DFT results

## YNiSi3 [Cmmm, no. 65], (100)-oriented surface, 3.9 Å slab
GGA-PBEsol results
surface energy σ: 1.70 J/m2

## NiTeSe [P3m1, no. 156], (11-20)-oriented surface, 9.3 Å slab
WC results
remark: doubtful: it includes the strain energy of another functional's geometry
surface energy σ: 0.73 J/m2

## BiSb3Se6, Sn atom occupying a Sb lattice site (site 1 of 3) in a sheet, on 1 of 6 sublattice sites
TPSS results
remark: doubtful: the moment doesn't fit the electron count, so bands are partly filled on this k-mesh
calculated energy gap between occupied and unoccupied states: 0.000 eV

## lonsdaleite-type Sn, (0001)-oriented surface, H-passivated thin film, t = 11.4 Å
PET-OMAD-S (machine-learned potential) results
γ (relative to bulk and molecular H2): 0.412 J/m2

## Zn2GaAl3O8 [R-3m]
MACE-MPA-0+D3(BJ) (machine-learned potential) results
volume: 9.8 Å^3/atom

## CoMnAs2 [Pmn2_1, no. 31], (100)-oriented surface, 5.2 Å slab
GGA-PBE results
mean distance to the closest neighbouring atom: 2.342 Å
slab thickness between the outermost nuclei: 3.737 Å
closest atom–atom distance: 2.264 Å

## MnP-type PtSi, (001)-oriented surface, 14.8 Å slab
DFT-LDA results
WF: 4.94 eV
experiment: PtSi (Pnma): work function = 5.4 eV (300 K)

## InGaAlN3 [P3m1, no. 156]
DFT-LDA results
calculated widest DOS gap near the Fermi level E_F: 0.809 eV
calculated energy gap between occupied and unoccupied states: 0.809 eV

## GaN, slab cut parallel to the (110) plane, about 11 Å thick, with boron in place of the outermost gallium
MS2 results
electron affinity χ: 4.83 eV

## Ti4NbAl2C3 [R3m]
r2SCAN meta-GGA results
remark: doubtful: it includes the strain energy of another functional's geometry
formation energy from the elements: -0.82 eV per atom

## Cu4BrCl3 [P-43m]
PET-OMAD-S+D3(BJ) (machine-learned potential) results
incompressibility: 67 GPa

## Si4Sn3Ge [Pm-3m, no. 221]
r2SCAN meta-GGA results
formation energy from the elements: 0.49 eV per atom

## InAlN2 [P3m1, no. 156]
r2SCAN meta-GGA results
Γ-point frequency of the computational cell's topmost phonon branch: 723.5 cm-1

## YB2C2 [P4/mbm]
r2SCAN meta-GGA results
incompressibility: 184 GPa
experiment: bulk modulus = 116 GPa (polycrystal)

## NbReSi [P-62m]
SCAN results
mean density of states in a window of roughly ±0.4 eV centred on E_F: 0.532 states/eV per atom

## alpha-PtO2 [P-3m1, no. 164], ultrathin sheet, 4-layer-thick film
HSE03 results
calculated min. direct gap: 3.342 eV

## BiSbS3 [P21/m], sheet, 1 layer
DFT-LDA results
electron affinity χ: 5.46 eV

## BaMg2Sb2 [P4/nmm]
GGA-PBEsol results
volume: 29.5 Å^3/atom
experiment: BaMg2Sb2 (P-3m1): volume = 31.92 Å³/atom (diffraction)

## TiAl [P-3m1], Nb substituting for Ti, 1 in 18
GGA-PBE results
mean density of states in a window of roughly ±0.4 eV centred on E_F: 0.823 states/eV per atom

## In4Ga2As3Sb3 [Cm, no. 8]
PET-MAD-S 1.6 (machine-learned potential) results
shear modulus (VRH average): 25.29 GPa
isotropic Young's modulus in the Voigt–Reuss–Hill (VRH) scheme: 64.82 GPa
Γ-point frequency of the computational cell's topmost phonon branch: 239.0 cm-1

## MgHg2S3 [P3m1, no. 156], (11-20)-oriented surface, 6.2 Å slab
HSE06@PBE results
calculated min. direct gap: 2.337 eV

## Au4N3F3 [C2], (100) surface, 9.0 Å film
RPBE+D3 results
ionization energy: 5.39 eV

## MnP-type NiSi, (100)-oriented surface, 5.1 Å slab
GGA-PBE results
WF: 4.72 eV
experiment: NiSi (Pnma): work function = 4.7 eV

## SiGe3P4Br4 [C2]
rev-vdW-DF2 results
E_mix (ref. SiPBr and GePBr, both Ima2): -14.07 meV atom⁻¹

## Ir2PdNiSi4 [Pm, no. 6]
MACE-MPA-0 (machine-learned potential) results
formation energy from the elements: -0.59 eV per atom

## Si2GeC [Cm, no. 8], (010)-oriented surface, 3.4 Å slab
GGA-PBEsol results
ionization energy: 4.94 eV

## SnGe2Si3N8 [C2, no. 5], neutral Si vacancy defect (site 2 of 2), 28-atom simulation cell
r2SCAN meta-GGA results
calculated widest DOS gap near the Fermi level E_F: 1.127 eV
calculated energy gap between occupied and unoccupied states: 0.490 eV

## MoWO6 [P4mm, no. 99]
r2SCAN meta-GGA results
remark: doubtful
effective mass of electrons: 0.25 m₀

## Ga3PAsSb [Imm2, no. 44], (010)-oriented surface, 4.1 Å slab
WC results
ionization energy: 4.66 eV

## Ti2HfCN2 [Imm2, no. 44], (010)-oriented surface, 4.3 Å slab
GGA-PBEsol results
mean distance to the closest neighbouring atom: 2.088 Å
slab thickness between the outermost nuclei: 2.349 Å
closest atom–atom distance: 2.061 Å

## BiSb3Te6 [P1], As substituting for Te (site 3 of 6), 1 in 18
GGA-PBE results
remark: doubtful: it includes the strain energy of another functional's geometry
substitution energy E_sub: 0.91 eV

## Ir2Cu [I4/mcm, no. 140]
GGA-PBEsol results
volume: 13.5 Å^3/atom